Computed values

compound; space group; system; lab value; functional; remark; result
Ti₂Ag; No. 139; (0 0 1) slab, 17.9 Å thick film; -; EAM (force field); -; surface energy γ 1.65 J/m²
Pb₃HgSeTe₃; No. 38; -; -; DFT (PBEsol); without LO-TO splitting; highest optical phonon frequency at Γ 142 cm⁻¹
HfS₃; No. 11; -; HfS3 (monoclinic ZrSe3-type, P21/m): smallest direct gap = 2.3 eV (nanostructure, UV-vis-NIR absorption); PBE+D3(BJ); -; computed Eg (direct) 1.146 eV
4H-NbSe2; P-6m2; -; volume = 22.24 Å³/atom (diffraction); PBE+D3(BJ); -; volume per atom 20.6 Å^3/atom